Crystal	Space group	System	Functional	Remark	Result	measured
GeSi4C	Imm2	-	DFT (LDA)	-	lattice constant a 3.562 Å; lattice constant b 3.627 Å; lattice constant c 15.46 Å	-
ordered Cs0.25K0.75(1 1 0) slab	P4/mmm, tetragonal	15.1 Å thick film	DFT-PBEsol	-	surface energy 0.1 J/m2	-
GaAl4As5	Imm2	(100) surface, 4.1 Å film	HSE06@PBE	-	calculated smallest direct gap 2.555 eV	-
rhombohedral Bi2Se3	R-3m	-	PBE+D3(BJ)	-	volume 28 Å³/atom	volume 28.38 Å³/atom (diffraction)
β-silicon nitride(0001) slab	-	7.3 Å thick film	HSE06@PBE	-	electron affinity 3.4 eV	Si3N4 (amorphous): electron affinity 2.1 eV
ordered Sn1.5Si3.5C	Cm, monoclinic	-	PBEsol+D3(BJ)	-	density of states within about 0.4 eV of the Fermi level 0.250 states/eV per atom	-
Co1 Ge1 Ru1 Si1	P4mm, tetragonal	-	rev-vdW-DF2	-	calculated band gap 0.0 eV	-
BiTe (bismuth monotelluride)	P-3m1, trigonal	neutral tellurium vacancy defect (site 2 of 3), 36-site supercell	PBE+D3(BJ)	-	calculated gap between filled and empty levels 0.129 eV	-
θ-Al2O3	C2/m	(100) surface, 17.4 Å film	DFT (LDA)	doubtful: it includes the strain energy of another functional's geometry	surface energy 1.0 J/m2	Al2O3 (phase not stated): mean surface energy 0.905 J/m² (polycrystal)
scheelite-type PbWO4	I41/a	(001) surface, 6.0 Å film	DFT-PBEsol	-	mean distance to the nearest neighbour 1.904 Å; distance between the film's outermost nuclei 4.650 Å; shortest distance between two atoms 1.746 Å	-
LiBiO3 (lithium bismuthate)	R-3c, rhombohedral	nitrogen incorporated on the oxygen sublattice, x_N = 16.7%	DFT-PBE	-	lattice constant a 5.502 Å; lattice constant c 14.51 Å; mean distance from the doped site to its 3 nearest neighbours 2.175 Å; change in volume per atom 2.201 %	-
Al1 Cu1 Ni1(1 0 0) slab	I4mm, tetragonal	5.8 Å thick film	DFT-PBEsol	doubtful	density of states within about 0.2 eV of the Fermi level 0.494 states/eV per atom	-
MgTiO3 (magnesium titanate)	-	(0001) slab, approximately 9 Å thick, with Sn on the outermost Ti sites	LAK	-	electron affinity 3.4 eV	-
Cd3 S3 Se2 Zn2	R3m, rhombohedral	-	DFT (LDA)	-	mean electron mass 0.10 m_e	-
monoclinic sodium hydroxide	-	neutral hydrogen vacancy defect, 24-site supercell	DFT-PBEsol	doubtful	largest spin moment on one atom 0.704 μB	-
ordered Ge0.5Si0.5O2(1 0 0) slab	Pmn2_1, orthorhombic	8.4 Å thick film	HSE06@PBE	-	ionization energy 8.3 eV	-
Be2 Cd2 Mg3 S8 Zn1	P2, monoclinic	-	DFT-PBEsol	doubtful	hole mass (harmonic mean over directions) 0.567 m_e	-
Ag3 Cu5	I4/mmm, tetragonal	-	WC	-	volume 14 Å³/atom	-
Ti4Pt3NiSi8	Pm	-	DFT-PBE	-	lattice constant a 5.796 Å; lattice constant b 3.626 Å; lattice constant c 11.72 Å	-
BaPbS2	R-3m	(11-20) surface, 6.5 Å film	DFT-PBE	-	calculated band gap 0.6 eV	-
C1 Hf1 Mo1 N1	P3m1, trigonal	neutral hafnium vacancy defect, pure-element reservoirs, 36-atom supercell	DFT-r2SCAN	-	defect formation energy 2.5 eV	-
wurtzite GaN	P63mc	(10-10) surface, 8.4 Å film	revPBE+D3(BJ)	doubtful: it includes the strain energy of another functional's geometry	surface energy 2.2 J/m2	-
Mo1 Se1 Te1	P-6m2, hexagonal	neutral selenium vacancy defect, pure-element reservoirs, 24-atom supercell	rVV10	doubtful: it includes the strain energy of another functional's geometry	defect formation energy 3.1 eV	-
wolframite-type scandium niobate(0 0 1) slab	P2/c, monoclinic	10.1 Å thick film	MACE-MPA-0 (machine-learned potential)	-	surface energy 1.1 J/m2	-
TiTaAl4	Amm2	Zn substituting for Al (site 4 of 4), 1 in 24	DFT-PBEsol	-	lattice constant a 3.977 Å; lattice constant b 3.892 Å; lattice constant c 12.12 Å; mean distance from the doped site to its 12 nearest neighbours 2.818 Å; change in volume per atom -0.283 %	-
FeSi-type AlPt	-	-	DFT-r2SCAN	doubtful	density of states within about 0.2 eV of the Fermi level 0.153 states/eV per atom	-
C2 Ge3 S2	P3, trigonal	antimony incorporated on the sulfur sublattice (3-fold site), 1 of 8 replaced	DFT (LDA)	-	density of states within about 0.4 eV of the Fermi level 0.154 states/eV per atom	-
Ta2O5	Cmmm	(110) surface, 11.1 Å film	SevenNet-0+D3(BJ) (machine-learned potential)	-	surface energy 0.8 J/m2	-
Al1 Cu1 Ti2	Pmmm, orthorhombic	-	SevenNet-l3i5 (machine-learned potential)	-	shear modulus (Hill average) 37.74 GPa; Young's modulus (Hill average) 102.5 GPa; Poisson's ratio (Hill average) 0.358; longitudinal speed of sound in a polycrystal 5.783 km/s; transverse speed of sound in a polycrystal 2.718 km/s; elastic Debye temperature 368.2 K	-
Na2SiO3 (sodium metasilicate)	Cmc2_1, orthorhombic	-	DFT-PBEsol	-	volume 13 Å³/atom	volume 12.58 Å³/atom (diffraction)
rock-salt titanium nitride	-	-	DFT-PBEsol	-	density of states within about 0.4 eV of the Fermi level 0.414 states/eV per atom	-
Al4 La3 O12 Y1	Im-3m, cubic	-	DFT-PBEsol	doubtful	hole mass (harmonic mean over directions) 0.838 m_e	-